Computed values

ZrSnS3 (Pnma)
functional: B3LYP
remark: it relaxed far from the starting structure
calculated energy band gap: 2.45 eV
measured: band gap 1.21 eV (powder, optical measurement)

CdP<sub>4</sub> (cadmium tetraphosphide) (P2<sub>1</sub>/c), at the r²SCAN equilibrium geometry
functional: r2SCAN0
calculated energy band gap: 1.77 eV
measured: band gap 0.91 eV

K2NiF4-type SRO214
functional: r2SCAN+rVV10
heat of formation: -2.41 eV atom⁻¹

ErPt<sub>2</sub> Laves phase
functional: MS2
mean atomic volume: 17.9 Å³/atom
measured: volume 18.11 Å³/atom (diffraction)